Simulation summary

formula; symmetry; system; method; volume [Å³ per atom]; lab value
monoclinic Ca4HgPd4Zn; No. 12; -; r²SCAN; 22; -
orthorhombic Ru5V2W; No. 42; -; PBEsol; 14; -
tetragonal CuSi2; No. 123; -; PBEsol; 14; -
orthorhombic ClCs2F3Pd; No. 38; -; r²SCAN; 26; -
trigonal In6NP3Sb2; No. 156; -; HISS; 26; -
orthorhombic ordered CaTe0.2Se0.8; No. 71; -; r²SCAN; 27; -
tetragonal PdPtScZn; No. 119; -; SCAN+rVV10; 15; -
orthorhombic Ti3W; No. 71; -; r²SCAN+D3(BJ)-ATM; 17; -
SnTe; Pnma; -; r²SCAN; 33; SnTe (Fm-3m): volume = 31.55 Å³/atom (diffraction)
orthorhombic Br4CsF4Fr3; No. 38; -; PET-MAD-S 1.6 (machine-learned potential); 32; -
Li3PTe4; I-42m; -; HSE06; 30; -
Li2MgZnSb2; P-4m2; -; r²SCAN; 23; -
6H-CSi; No. 186; under 5 GPa; PBEsol; 10; CSi (6-layer polytype, P63mc) at ambient pressure: volume = 10.36 Å³/atom (diffraction)
tetragonal Pb3SnTe4; No. 123; -; PET-MAD-S 1.6 (machine-learned potential); 34; -
tetragonal AgAsGa2Te2; No. 119; -; PBEsol; 27; -
monoclinic Al4GaInN6; No. 8; -; LDA; 11; -
trigonal S3Se3Sn2Zr; No. 156; under 2 GPa; rVV10; 24; -
monoclinic CoCuMg2Zn2; No. 12; -; r²SCAN; 14; -
RuZn2Ga; P63/mmc; -; PBEsol; 15; -
ScGaN2; Pmm2; -; PBEsol; 10; -
beta-BeO; -; -; optPBE-vdW; 7; volume = 6.97 Å³/atom (diffraction)
Ga6Se5S; P3m1; +2.4% uniaxial strain along [1-100]; HSE06+D3(BJ); 23; -
cubic AuNi4Sc; No. 216; uniaxial [111] strain of +3.6%; PBEsol; 13; -
tetragonal BNaO4Ti; No. 82; -; PBEsol; 13; -